Simulation summary

Compound, Space group, Theory, Result, observed
La8GeTe4S3, R-3m, r²SCAN+rVV10, magnitude of C_Q(S) 0.825 MHz; highest zero-field quadrupole resonance frequency of the S nuclei 0.475 MHz, -
Hf2Sb, I4/mmm, DFT-r2SCAN, magnitude of C_Q(Sb) 145 MHz; highest zero-field quadrupole resonance frequency of the Sb nuclei 43.5 MHz, -
Mo2CrRh9, P4/mmm, DFT-r2SCAN, magnitude of C_Q(Cr) 1.54 MHz; highest zero-field quadrupole resonance frequency of the Cr nuclei 0.772 MHz, -
MgRh2RuO6, R3, DFT-r2SCAN, magnitude of C_Q(Ru) 198 MHz; highest zero-field quadrupole resonance frequency of the Ru nuclei 59.0 MHz, -
orthorhombic perovskite potassium niobate, -, DFT-r2SCAN, magnitude of C_Q(Nb) 27.3 MHz; highest zero-field quadrupole resonance frequency of the Nb nuclei 4.34 MHz, "quadrupole coupling 23.1 MHz (for Nb, for ⁹³Nb)"
barium zirconium sulfide (BaZrS3), Cc, r²SCAN+rVV10, magnitude of C_Q(Zr) 26.8 MHz; highest zero-field quadrupole resonance frequency of the Zr nuclei 7.76 MHz, -
Bi2NiMnO6, P21/c, r²SCAN+U, magnitude of C_Q(Ni) 3.16 MHz; highest zero-field quadrupole resonance frequency of the Ni nuclei 1.61 MHz; EFG V_zz (Mn) -0.49 ×10²¹ V/m²; EFG asymmetry (Mn) 0.92; magnitude of C_Q(Mn) 3.88 MHz; highest zero-field quadrupole resonance frequency of the Mn nuclei 1.04 MHz, -
SrCa4La, P4/mmm, DFT-r2SCAN, magnitude of C_Q(La) 10.1 MHz; highest zero-field quadrupole resonance frequency of the La nuclei 2.16 MHz, -
Pd8GaAs2, Immm, DFT-r2SCAN, magnitude of C_Q(As) 20.8 MHz; highest zero-field quadrupole resonance frequency of the As nuclei 10.4 MHz, -
PdPt2Al2, P4/mbm, DFT-r2SCAN, magnitude of C_Q(Al) 8.67 MHz; highest zero-field quadrupole resonance frequency of the Al nuclei 2.41 MHz, -
VIrGa, P-62m, DFT-r2SCAN, magnitude of C_Q(Ga) 35.4 MHz; highest zero-field quadrupole resonance frequency of the Ga nuclei 17.7 MHz, -
K3Mo2O6F3, P6_3/mmc, DFT-r2SCAN, magnitude of C_Q(O) 1.21 MHz; highest zero-field quadrupole resonance frequency of the O nuclei 0.350 MHz; EFG V_zz (F) -6.24 ×10²¹ V/m²; EFG asymmetry (F) 0.46, -
Sr2Cu2Si, C2/c, DFT-r2SCAN, magnitude of C_Q(Cu) 44.6 MHz; highest zero-field quadrupole resonance frequency of the Cu nuclei 22.4 MHz; EFG V_zz (Si) -0.54 ×10²¹ V/m²; EFG asymmetry (Si) 0.34, -
NaTl3Th2Te6, C2/m, r²SCAN+rVV10, magnitude of C_Q(Th) 111 MHz; highest zero-field quadrupole resonance frequency of the Th nuclei 32.6 MHz, -
ZrGeAs, P4/nmm, DFT-r2SCAN, magnitude of C_Q(Ge) 72.1 MHz; highest zero-field quadrupole resonance frequency of the Ge nuclei 12.0 MHz; EFG V_zz (As) 6.10 ×10²¹ V/m²; EFG asymmetry (As) 0.00; magnitude of C_Q(As) 45.9 MHz; highest zero-field quadrupole resonance frequency of the As nuclei 22.9 MHz, -
MgZr2In2, P4/mbm, DFT-r2SCAN, magnitude of C_Q(Zr) 26.7 MHz; highest zero-field quadrupole resonance frequency of the Zr nuclei 7.66 MHz; EFG V_zz (In) -4.69 ×10²¹ V/m²; EFG asymmetry (In) 0.42; magnitude of C_Q(In) 87.6 MHz; highest zero-field quadrupole resonance frequency of the In nuclei 14.4 MHz, -